Ag3SI (Pm-3m): calculated and measured properties

### Density
| source | value | notes |
|---|---|---|
| r2SCAN+rVV10 | 6.72 g/cm³ | calculated |
| PBE | 6.447 g/cm³ | calculated |
| experiment | 6.86 g/cm³ | β, single crystal, measured density |

### Lattice constant a
| source | value | notes |
|---|---|---|
| PBE | 4.991 Å | calculated |
| experiment | 4.89 Å | diffraction |
| experiment | 4.897 Å | β, single crystal, 295 K, X-ray diffraction |

### Band gap
| source | value | notes |
|---|---|---|
| r2SCAN+rVV10 | 1.19 eV | calculated |
| mBJ | 1.64 eV | calculated |
| PBEsol | 0.53 eV | calculated |
| GW (G0W0 from LDA) | 1.25 eV | calculated |
| vdW-DF2 | 0.60 eV | calculated |
| HSE06@PBE | 1.56 eV | calculated |
| PBE | 0.64 eV | calculated |
| experiment | 1.11 eV | optical gap, β, 298 K, annealed, photoacoustic spectroscopy |